Simulation summary

compound, space group, system, method, result, lab value
LuYO₃, "P3m1, no. 156", uniaxial strain ε = +0.5% along [11-20], PBEsol, lattice parameter a 3.589 angstrom; cell length c 5.740 angstrom; density ρ 8.055 g/cm3; average nearest-neighbor distance 2.225 angstrom; shortest Lu–neighbor distance in the first coordination shell 2.143 angstrom; mean ε_trans -0.217 %, -
MgCN2, R-3m, -, PBE, lattice parameter a 3.301 angstrom; cell length c 14.21 angstrom; density ρ 2.389 g/cm3; average nearest-neighbor distance 1.479 angstrom, "a = 3.273, c = 14.128 Å (powder X-ray diffraction)"
Tb₂Co₂In, "P4/mbm, no. 127", -, PBE, lattice parameter a 7.118 angstrom; cell length c 3.963 angstrom, -
B20 CoSi, P213, -, PBEsol, lattice parameter a 4.399 angstrom; density ρ 6.791 g/cm3; average nearest-neighbor distance 2.305 angstrom; shortest Co nearest-neighbor distance 2.305 angstrom, "a = 4.447 Å (FeSi type (B20), X-ray diffraction), density 6.592 g/cm³ (FeSi type, X-ray)"
cubic elpasolite Rb₂KVF₆, -, uniaxial strain ε = -3.6% along [111], PBEsol, lattice parameter a 8.827 angstrom; density ρ 3.627 g/cm3; average nearest-neighbor distance 2.202 angstrom; shortest Rb–neighbor distance in the first coordination shell 3.003 angstrom; largest Rb–ligand distance in the first coordination shell 3.186 angstrom; mean ε_trans 1.459 %, "unstrained Rb2KVF6 (Fm-3m): a = 8.855 Å (diffraction); unstrained Rb2KVF6 (elpasolite, Fm-3m): density 3.59 g/cm³ (powder)"
Ge2Bi2Te5, Cm, -2.4% biaxial strain in the (001) plane, PBEsol, lattice parameter a 13.22 angstrom; length of lattice vector b 5.951 angstrom; cell length c 9.437 angstrom; density ρ 7.333 g/cm3; average nearest-neighbor distance 2.854 angstrom; shortest Ge–neighbor distance in the first coordination shell 2.739 angstrom, "unstrained Ge2Bi2Te5 (trigonal, P-3m1): density 7.28 g/cm³ (87 K, calculated from lattice parameters)"
In6Se7, P21/m, +1% uniaxial strain along [100], PBE, lattice parameter a 9.715 angstrom; length of lattice vector b 4.135 angstrom; cell length c 18.00 angstrom; density ρ 5.809 g/cm3; average nearest-neighbor distance 2.757 angstrom; shortest In–neighbor distance in the first coordination shell 2.684 angstrom, In6Se7 (P21/m): a = 9.433 Å (on the paper's own axes)
Ce₂CdHgO₆, "R32, no. 155", under biaxial strain of +3.6% in the (11-20) plane, PBEsol, lattice parameter a 5.935 angstrom; cell length c 15.91 angstrom; density ρ 7.368 g/cm3; average nearest-neighbor distance 2.181 angstrom; shortest O–neighbor distance in the first coordination shell 2.150 angstrom; largest O–ligand distance in the first coordination shell 2.299 angstrom, -